DFT results

Q: What does GGA-PBEsol give for CsTiSSe (Pmm2) (remark: doubtful: it includes the strain energy of another functional's geometry)?
A: The ΔE$_{f}$ is -1.02 eV per atom.

Task: estimate the GFN1-xTB (tight binding) result for PbGe$_{5}$C$_{2}$ (P3m1).
Answer: average volume per atom 19.4 Å³ per atom

Task: estimate the GGA-PBE result for Sr2RuSnO6 (C2/m).
Answer: density of states within about 0.2 eV of the Fermi energy 0.508 states/eV per atom, spin polarization near the Fermi level -99.88 % and maximum local spin moment 1.394 μB

As measured, SnS (Fm-3m) has a volume of 24.39 Å³/atom (diffraction).
Task: estimate the rSCAN result for rock-salt SnS (Fm-3m).
Answer: average volume per atom 24.5 Å³ per atom

Q: What does GGA-PBE give for MnGa$_{4}$ (Im$\bar{3}$m) (remark: doubtful)?
A: The density of states within about 0.4 eV of the Fermi energy is 0.348 states/eV per atom.

Task: estimate the GGA-PBE result for Mg$_{2}$Cd$_{3}$STe$_{4}$ (Cm) (-1.6% axial strain in the [010] direction).
Answer: lattice parameter a 15.08 Å, unit-cell parameter b 4.466 Å, lattice parameter c 11.17 Å, volumetric mass density 4.700 g/cm^3, average nearest-neighbor distance ⟨d$_{NN}$⟩ 2.713 Å and min. Cd–1NN distance 2.602 Å

As measured, unstrained Ni (Fm-3m) has an ordered moment of 0.6 μB (for Ni, reduced to saturation at 0 K).
Q: What does r²SCAN give for Ni (-1.5% axial strain in the [110] direction)?
A: The density of states within about 0.2 eV of the Fermi energy is 1.270 states/eV per atom, the mean Fermi speed is 3.462 10⁵ m/s, the spin polarization near the Fermi level is -77.35 % and the maximum local spin moment is 0.715 μB.

Q: What does GGA-PBEsol give for TaNbN$_{2}$ (P$\bar{6}$m2) (-3.6% (0001) biaxial strain, out-of-plane dimension fixed)?
A: The average nearest-neighbor distance ⟨d$_{NN}$⟩ is 2.169 Å, the min. Ta–1NN distance is 2.169 Å and the longest Ta bond length in the first coordination shell is 2.169 Å.

Task: estimate the GGA-PBE result for Na$_{4}$MgAu (I422) (biaxially strained by +3% in the (110) plane).
Answer: density of states within about 0.2 eV of the Fermi energy 0.405 states/eV per atom, strain-induced change in total energy 6.072 meV atom⁻¹ and mean in-plane stress σ$_{∥}$ (positive = tensile) 1.059 GPa

Measurements on MgCu2 (Fd-3m) find a volume of 14.42 Å³/atom (diffraction).
Q: What does PET-OMat-S (machine-learned potential) give for MgCu$_{2}$ (Fd$\bar{3}$m)?
A: The average volume per atom is 14.4 Å³ per atom.

Q: What does PET-OMat-S (machine-learned potential) give for HfSiS (P4/nmm)?
A: The G$_{VRH}$ is 93.38 GPa, the E$_{Hill}$ is 226.5 GPa, the elastic constant C$_{11}$ is 269.8 GPa, the elastic constant C$_{12}$ is 75.99 GPa, the elastic constant C$_{13}$ is 73.29 GPa and the elastic constant C$_{33}$ is 207.9 GPa.

Task: estimate the HSE result for a freestanding sheet of SbAlSe$_{2}$Te (with the lattice vectors of SbScSe$_{2}$Te) (remark: doubtful).
Answer: E$_{vac}$ − E$_{VBM}$ 5.39 eV

Q: What does GGA-PBE give for A15 Nb$_{3}$Pt?
A: The lowest zone-center optical phonon frequency (negative if imaginary) is 67.48 cm-1.

Task: estimate the vdW-DF-cx result for Fe$_{5}$Co$_{2}$PdNi$_{2}$ (P4/mmm) (pressure: 2 GPa).
Answer: density of states within about 0.2 eV of the Fermi energy 1.173 states/eV per atom, spin polarization near the Fermi level -74.96 % and maximum local spin moment 2.850 μB

Task: estimate the GGA-PBEsol result for ScAl3C3 (P63/mmc) (+1.5% biaxial strain in the (0001) plane) (remark: without LO-TO splitting).
Answer: maximum zone-center phonon frequency (no LO-TO splitting) 792 cm-1

Q: What does DFT-LDA give for Cr$_{2}$AlTaSe$_{6}$ (R3)?
A: The density of states within about 0.2 eV of the Fermi energy is 0.374 states/eV per atom, the spin polarization near the Fermi level is -7.56 % and the maximum local spin moment is 2.521 μB.

Experimentally, Si (Fd-3m) has a band gap of 1.12 eV (adamantine, 300 K).
Q: What does HSE03 give for Si?
A: The theoretical energy band gap is 1.00 eV.

Task: estimate the r²SCAN result for Ca$_{6}$SnBiN$_{2}$ (Fm$\bar{3}$m).
Answer: volumetric mass density 4.252 g/cm^3, average nearest-neighbor distance ⟨d$_{NN}$⟩ 2.644 Å, lattice parameter a 9.765 Å and ⟨d⟩ from the Sn site to its 12 NNs 3.453 Å

Q: What does GGA-PBE give for Mn$_{2}$SeTe (R3m) (remark: not the ground state)?
A: The magnetic moment per atom is 2.47 μB per atom.

When Ag (Fm-3m) is measured, the bulk modulus is 103.6 GPa (single crystal, from (C11+2C12)/3, ultrasonic).
Q: What does optB86b-vdW give for Ag?
A: The K$_{0}$ is 107 GPa.

Q: What does HSE give for HfZr$_{2}$SiO$_{8}$ (Pm)?
A: The theoretical energy band gap is 4.47 eV.

Q: What does r²SCAN give for InGaAl₂P₄ (Pm) (+1.5% strain along [010], no Poisson relaxation)?
A: The theoretical energy band gap is 1.78 eV.

Task: estimate the mBJ result for In2GaAlO6 (P-6m2).
Answer: effective mass of electrons 0.35 mₑ

Experimentally, Ta (P-421m) has a volume of 18.44 Å³/atom (295 K, diffraction).
Q: What does AM05 give for Ta (Fm-3m)?
A: The average volume per atom is 18.2 Å³ per atom.